DFT results

When MgKF3 (Pm-3m) is measured, a = 4.01 Å (perovskite, cubic or pseudocubic cell) and the density is 3.15 g/cm³ (perovskite, single crystal, 293 K, bulk density). At the r2SCAN level, perovskite MgKF₃ (Pm3̄m) shows an a-axis lattice constant of 3.970 angstrom, a ρ of 3.194 g/cm3, a nearest-neighbor distance averaged over all atoms of 2.150 angstrom and an average bond length from Mg to its 6 closest atoms of 1.985 angstrom.
According to PBEsol, NiRuHfSi₂ (I4̄m2) has an a-axis lattice constant of 3.786 angstrom, a cell parameter along the c axis of 9.851 angstrom, a ρ of 9.279 g/cm3 and a nearest-neighbor distance averaged over all atoms of 2.423 angstrom.
Measurements on Au3CsSe2 (P-3m1) find a = 6.281, c = 5.205 Å (diffraction). At the r2SCAN level, Au₃CsSe₂ (P3̄m1) shows an a-axis lattice constant of 6.387 angstrom, a cell parameter along the c axis of 5.353 angstrom, a ρ of 7.742 g/cm3 and a nearest-neighbor distance averaged over all atoms of 2.681 angstrom.
When unstrained ZnS (sphalerite, F-43m) is measured, a = 5.406 Å (synthetic). When unstrained ZnS (zincblende, F-43m) is measured, the density is 4.08 g/cm³ (theoretical (fully dense)). At the PBEsol level, cubic ZnS (-1.6% uniaxial strain along [111]) shows an a-axis lattice constant of 5.341 angstrom, a ρ of 4.249 g/cm3, a nearest-neighbor distance averaged over all atoms of 2.306 angstrom, a minimum first-shell distance around S of 2.306 angstrom, a maximum distance from S to its first-shell neighbors of 2.315 angstrom and a mean transverse strain ε_trans of 0.406 %.